Calculated properties

| Compound | Symmetry | System | Method | Remark | Net magnetic moment [μB/atom] | measured |
|---|---|---|---|---|---|---|
| HgMn3Te4 | P-3m1 | spins ferromagnetic | DFT-LDA | - | 1.34 | - |
| Mn3Ni3Sn2 | Pm | - | DFT-LDA | - | 0.55 | Ni1.5Mn1.5Sn (alloy, Fm-3m): saturation moment per atom = 1 μB (3 K, SQUID M(H) extrapolated from 7 T to zero field) |
| Fe2GaP | P21 | - | DFT (PBEsol) | - | 0.50 | - |
| orthorhombic Mn3CaBa2O6 | Fmmm | - | r2SCAN meta-GGA | - | 0.00 | - |
| MnAl | P4/mmm | - | DFT (PBEsol) | - | 1.12 | - |
| Sr2NiMoSe6 | Fm-3m | - | r2SCAN meta-GGA | - | 0.24 | - |
| tetragonal Cu2NiCoTi4 | P4mm | biaxial ε_∥ = +3.6%, (110) plane | DFT-LDA | - | 0.11 | - |
| tetrataenite (NiFe) | - | biaxial ε_∥ = -1%, (001) plane | rSCAN | - | 1.74 | unstrained Fe0.5Ni0.5 (alloy, Fm-3m): saturation moment per atom = 1.56 μB (single crystal, 300 K, disordered, volume magnetization) |
| monoclinic PtNi2Co | P2/m | fixed CoNi2Cu cell | optB88-vdW | - | 0.74 | - |
| Mn2FeNi | P4/mmm | - | PBE+rVV10L | - | 1.90 | - |
| orthorhombic chromium antimonate | Cmcm | - | DFT (PBEsol) | not the ground state | 0.48 | - |
| trigonal MnTiAsBi | P3m1 | fixed MnTiAsSb cell | DFT (PBE) | - | 0.78 | - |
| rhombohedral bismuth ferrite | R3c | - | r2SCAN meta-GGA | - | 0.84 | BiFeO3 (perovskite): saturation moment per atom = 0.01 μB (in a saturating field, 5 K, weak ferromagnetism of canted antiferromagnet, epitaxial film, SQUID magnetometry) |
| orthorhombic CoRhAs | Pnma | +3.6% uniaxial deformation along [010] | WC | - | 0.11 | - |
| rhombohedral Co4Rh | R-3m | - | DFT (PBEsol) | - | 1.43 | - |
| orthorhombic VZrHf2O8 | Cmmm | ε_biax = -3.6% in the (001) plane, all other strains zero | PBEsol+U | - | 0.08 | - |